Simulation summary

We ran HSE06 hybrid DFT on Ga substituting for Ag in Ag2CO3 in P21/m (1 in 12) and found that its calculated maximum bandgap in the neighbourhood of the Fermi energy is 2.192 eV and its calculated occupied-unoccupied gap is 2.192 eV. In experiments on Ag2CO3 (P21/m), the optical gap is 2.36 eV (from a Tauc plot for an indirect gap, at an unstated temperature, by diffuse reflectance, on a powder).
We ran DFT (PBEsol) on neutral H at an interstitial site in ordered Mg0.2Cd0.8Se0.2Te0.8 in Cm, No. 8 (30 atoms per supercell) (remark: doubtful: the moment doesn't fit the electron count, so bands are partly filled on this k-mesh) and found that its calculated maximum bandgap in the neighbourhood of the Fermi energy is 0.773 eV and its calculated occupied-unoccupied gap is 0.000 eV.
We ran DD-r2SCANH on a neutral S vacancy (next to 2 Cd and 2 Pb) in PbCd5S3Se3 in Cm, No. 8 (36 atoms per supercell) and found that its calculated maximum bandgap in the neighbourhood of the Fermi energy is 1.695 eV and its calculated occupied-unoccupied gap is 1.695 eV.
When Cd at the Zn position in Ba2ZnO2Cl2 in C2/m, No. 12 (substitution level 1/6) is calculated with HSE06 hybrid DFT, the calculated maximum bandgap in the neighbourhood of the Fermi energy is 5.341 eV and the calculated occupied-unoccupied gap is 5.341 eV.